ordered In0.6Al0.4P (R3m), +2.4% uniaxial strain along [0001]
functional: HSEsol
calculated energy band gap: 1.78 eV
experiment: In0.6Al0.4P (alloy, P63mc): band gap 2.23 eV (nanostructure, 300 K, photoluminescence)

MoSSe (P-3m1)
functional: HSE06@PBE
calculated energy band gap: 1.03 eV
experiment: MoSSe (Janus 1H monolayer, P3m1): optical gap 1.75 eV (monolayer, 77 K, photoluminescence)